## X2 phase yttrium oxyorthosilicate
BLYP results
formation energy: -3.51 eV/atom
lab value: formation enthalpy -2868 kJ/mol (high-temperature drop solution calorimetry)

## YAP (yttrium monoaluminate)
revPBE+D3 results
formation energy: -3.34 eV/atom
lab value: formation enthalpy -1813.4 kJ/mol (perovskite, 298 K)

## RhLa (No. 63)
revTPSS results
formation energy: -0.58 eV/atom
lab value: formation enthalpy -113 kJ/mol (298 K, high temperature calorimetry)

## CrB-type NiPr
r2SCAN+D4 results
formation energy: -0.22 eV/atom
lab value: formation enthalpy -56.2 kJ/mol (by direct synthesis calorimetry)